DFT results

Calculations on ordered Mg0.5Zn0.5Se in P63mc ((0001)-plane biaxial strain: +3.6%, cell clamped out of plane) with PET-OMat-S+D3(BJ) (machine-learned potential) yield a lowest optical phonon at the zone centre (negative if imaginary) of 36.34 cm⁻¹. Calculations on Li2TaNbO6 in C2 (+1% biaxial strain in the (100) plane) with DFT-PBEsol yield a hole mass (harmonic mean over directions) of 1.470 m_e, an energy relative to the unstrained cell of 0.631 meV/atom and a mean in-plane stress, positive in tension of 1.322 GPa. Calculations on yttrium scandium indium nitride (Y2Sc2InN5) in R3m with DFT-PBE yield a mean electron effective mass of 0.34 m_e. Calculations on ordered Zn0.25Hg0.75Se0.125S0.125Te0.75 in R3m with DFT-PBEsol yield a density of 7.425 g/cm³, a mean distance to the nearest neighbour of 2.595 Å, a lattice constant a of 8.885 Å, a lattice constant c of 21.70 Å and a mean distance from the Zn site to its 4 nearest neighbours of 2.590 Å. With DFT (LDA), we obtain for Al5BN3As3 in Cm (under 3 GPa) (remark: doubtful: the average over energy may be far from the value at the Fermi level itself, and can even change the other way) a density of states within about 0.4 eV of the Fermi level of 0.142 states/eV per atom. With SevenNet-0+D3(BJ) (machine-learned potential), we obtain for GaAlN2 in P3m1 (P3m1 order with 38% unlike pairs) a formation energy of -1.08 eV/atom. Calculations on lead aluminum zirconium oxide (PbAl2ZrO6) in R32 with DFT-r2SCAN yield a mean electron effective mass of 1.34 m_e. With revTPSS, we obtain for a two-dimensional structure of Zr3Se5S a hole mass (harmonic mean over directions) of 0.199 m_e. Calculations on CsTlCl3 in Fm-3m with DFT (LDA) yield a volume of 31.9 Å³/atom. Experiment gives AgBi2 (phase not stated) a band gap of 0 eV (a metal, no gap). With revPBE, we obtain for the Ag-Bi compound AgBi2 in I4/mmm a theoretical band gap of 0.00 eV. In the lab, Cu (Fm-3m) shows a volume of 11.81 Å³/atom (diffraction). With RPBE, we obtain for fcc copper a volume of 12.5 Å³/atom. Calculations on the Ta-Os-Fe-Ir compound Ta4OsFe2Ir in R-3m ([0001] axis strained by -3.6%, remaining dimensions unchanged) with PW91 yield a net magnetic moment of 0.44 μB/atom. With GLLB-SC, we obtain for ordered Mo0.5W0.5S0.5Se1.5 in P3m1 (-1.5% uniaxial strain parallel to [0001]) a theoretical band gap of 1.05 eV. With DFT (LDA), we obtain for the Ni-Ag-Al compound Ni3Ag3Al2 in Pmm2 (under biaxial strain of -2% in the (001) plane) a volume of 13.0 Å³/atom. Calculations on hafnium tin oxide (HfSnO4) in Cmmm (+1% uniaxial strain parallel to [001]) with vdW-DF yield a volume of 13.2 Å³/atom. Calculations on CsGeI2Br in Pmmm (-2% uniaxial strain parallel to [100]) with DFT-PBEsol yield a hole mass (harmonic mean over directions) of 0.290 m_e, an energy relative to the unstrained cell of 1.347 meV/atom and a uniaxial stress, positive in tension of -0.569 GPa. With DFT-r2SCAN, we obtain for B31 nickel monosilicide a density of states at the Fermi level of 0.261 states/eV per atom. With PET-MAD-S 1.6 (machine-learned potential), we obtain for Cs2AgSbCl6 in P4/mmm a formation energy of -1.49 eV/atom. Calculations on zirconium tungsten germanide (ZrWGe2) in P-6m2 with DFT-r2SCAN yield a formation energy of 0.00 eV/atom. Calculations on AlBNP in P-6m2 with PBE+D3(BJ) yield a theoretical band gap of 0.56 eV. Calculations on In2GaP3 in I-4m2 with PBEsol+D3 yield a volume of 23.5 Å³/atom. Experiment gives unstrained In0.5Ga0.5P (CuPt-ordered, R3m) a band gap of 1.8 eV (298 K, spontaneously ordered sample, approximate value). With DFT-PBEsol, we obtain for ordered In0.5Ga0.5P in R3m (using the InGaAs2 cell parameters) (remark: doubtful: the gap is so narrow that the bands may be crossed or inverted) a theoretical band gap of 0.11 eV. Calculations on cubic double perovskite strontium zinc tungstate with DFT-PBEsol yield a formation energy of -2.54 eV/atom. Calculations on Cd2STe in P3m1 (+1% uniaxial strain along [11-20], other dimensions held) with Stillinger-Weber (force field) yield an energy relative to the unstrained cell of 0.726 meV/atom and a uniaxial stress, positive in tension of 0.805 GPa.